Calculated properties

Calculations on B1 cadmium oxide with GGA-PBEsol yield a shear modulus (Hill average) of 48.34 GPa, a Young's modulus (Hill average) of 130.6 GPa, an elastic constant C11 of 214.9 GPa, an elastic constant C12 of 111.6 GPa, an elastic constant C44 of 46.25 GPa and a Poisson's ratio (Hill average) of 0.351.
When SiC (F-43m) is measured, the shear modulus is 192 GPa (zinc blende (3C, beta), quoted earlier experiment), the Young's modulus is 410 GPa (3C, polycrystal), the C11 is 390 GPa (cubic), the C12 is 142 GPa (β, single crystal, 298 K) and the C44 is 256 GPa (cubic). Calculations on beta-silicon carbide with GGA-PBE yield a shear modulus (Hill average) of 191.7 GPa, a Young's modulus (Hill average) of 442.6 GPa, an elastic constant C11 of 389.7 GPa, an elastic constant C12 of 125.2 GPa and an elastic constant C44 of 245.9 GPa.
Calculations on ordered Mn3Al0.5Ga0.5C (P4/mmm) with SevenNet-0 (machine-learned potential) yield a shear modulus (Hill average) of 39.87 GPa, a Young's modulus (Hill average) of 109.7 GPa, an elastic constant C11 of 247.2 GPa, an elastic constant C12 of 97.81 GPa, an elastic constant C13 of 97.01 GPa and an elastic constant C33 of 247.2 GPa.
When AlN (P63mc) is measured, the shear modulus is 137 GPa (ceramic, 298 K), the Young's modulus is 340 GPa, the C11 is 410 GPa, the C12 is 149 GPa (wurtzite, 298 K) and the C13 is 100 GPa (wurtzite, 300 K). Calculations on 2H-aluminum nitride with GGA-PBE yield a shear modulus (Hill average) of 122.7 GPa, a Young's modulus (Hill average) of 302.6 GPa, an elastic constant C11 of 370.9 GPa, an elastic constant C12 of 121.2 GPa and an elastic constant C13 of 92.29 GPa.
With r²SCAN, we obtain for Al3PAsSb (Imm2) (on the lattice of Ga3PAsSb) a shear modulus (Hill average) of 42.00 GPa, a Young's modulus (Hill average) of 106.4 GPa, a Poisson's ratio (Hill average) of 0.267, a longitudinal speed of sound in a polycrystal of 6.061 km/s and a transverse speed of sound in a polycrystal of 3.420 km/s.
Measurements on unstrained BaSnO3 (Pm-3m) find a Young's modulus of 244 GPa (powder, ultrasonic pulse-echo). Measurements on unstrained BaSnO3 (cubic, Pm-3m) find a shear modulus of 99.9 GPa (ceramic). Calculations on cubic barium stannate (Pm-3m) (on the lattice of PbSnO3) with PET-OMAD-S (machine-learned potential) yield a shear modulus (Hill average) of 105.8 GPa, a Young's modulus (Hill average) of 264.9 GPa, an elastic constant C11 of 330.5 GPa, an elastic constant C12 of 101.5 GPa and an elastic constant C44 of 100.4 GPa.
Calculations on ScInGaN3 (P3m1) with PET-OMAD-S (machine-learned potential) yield a shear modulus (Hill average) of 93.50 GPa, a Young's modulus (Hill average) of 241.7 GPa, an elastic constant C11 of 342.1 GPa, an elastic constant C12 of 149.3 GPa, an elastic constant C13 of 98.07 GPa and an elastic constant C33 of 371.7 GPa.
Experiment gives TiO2 (phase not stated) a shear modulus of 112 GPa (298 K, isotropic average from single-crystal elastic constants). Experiment gives TiO2 (tetragonal) a Young's modulus of 283 GPa. Calculations on fluorite TiO2 (Fm-3m) with GGA-PBE yield a shear modulus (Hill average) of 82.27 GPa, a Young's modulus (Hill average) of 222.2 GPa, an elastic constant C11 of 590.4 GPa and an elastic constant C44 of 28.65 GPa.
Calculations on InAgAu4La2 (R-3m) with MACE-MPA-0 (machine-learned potential) (remark: doubtful: it relaxed to a cell whose proportions differ from the given one's by over 8%) yield a shear modulus (Hill average) of 5.26 GPa, a Young's modulus (Hill average) of 15.36 GPa, an elastic constant C11 of 77.04 GPa, an elastic constant C12 of 60.27 GPa, an elastic constant C13 of 59.95 GPa and an elastic constant C33 of 79.62 GPa.
Calculations on cubic strontium stannate with LDA yield a shear modulus (Hill average) of 101.1 GPa, a Young's modulus (Hill average) of 253.9 GPa, an elastic constant C11 of 334.9 GPa, an elastic constant C12 of 92.09 GPa and an elastic constant C44 of 89.44 GPa.
Calculations on rubidium hexachloroplumbate (Fm-3m) with PBEsol+D3(BJ) yield a shear modulus (Hill average) of 9.55 GPa, a Young's modulus (Hill average) of 24.61 GPa, an elastic constant C11 of 27.71 GPa, an elastic constant C12 of 15.31 GPa and an elastic constant C44 of 12.75 GPa.
Calculations on TaCuAgPt (Pmmm) with EAM (force field) yield a shear modulus (Hill average) of 37.75 GPa, a Young's modulus (Hill average) of 105.0 GPa, a Poisson's ratio (Hill average) of 0.391, a longitudinal speed of sound in a polycrystal of 3.805 km/s, a transverse speed of sound in a polycrystal of 1.613 km/s and an elastic Debye temperature of 217.0 K.